First-principles data

DFT-PBEsol predicts that cubic SrMoO3 (Pm-3m) has a bulk modulus of 202 GPa.
DFT (LDA) predicts that AlH3 (R-3c) has a bulk modulus of 40 GPa. As measured, it has a bulk modulus of 40 GPa (synchrotron powder XRD under pressure).
DFT-r2SCAN predicts that Sc2O3 (R-3c) has a bulk modulus of 190 GPa. When Sc2O3 (Ia-3) is measured, the bulk modulus is 188 GPa (isothermal).
PET-MAD-S 1.6 (machine-learned potential) gives Zn5S2Se2Te (R3m) a bulk modulus of 62 GPa.
PET-OMat-S (machine-learned potential) predicts that KTlO2 (Fd-3m) has a bulk modulus of 44 GPa.
PBE+D3 predicts that ordered AlAs0.5P0.5 (R3m) has a bulk modulus of 76 GPa.
PET-MAD-S 1.6 (machine-learned potential) gives Sn2WO5 (C2/m) a bulk modulus of 34 GPa.
PET-MAD-S 1.6 (machine-learned potential) gives CsSnClI2 (Pmmm) a bulk modulus of 18 GPa.
LAK gives cubic TaN a bulk modulus of 332 GPa. Experimentally, TaN (phase not stated) has a bulk modulus of 288 GPa.
PET-OMAD-S (machine-learned potential) predicts that AuCuSn2 (P-3m1) has a bulk modulus of 85 GPa.
PET-OMAD-S (machine-learned potential) predicts that NbAs (I4_1md) (with the lattice vectors of NbP) has a bulk modulus of 251 GPa. Experiment gives NbAs (tetragonal, I41md) a bulk modulus of 179.6 GPa (powder, 300 K, high-pressure XRD).
PET-OMAD-S+D3(BJ) (machine-learned potential) predicts that ordered CdI1.5Cl0.5 (R-3m) has a bulk modulus of 22 GPa.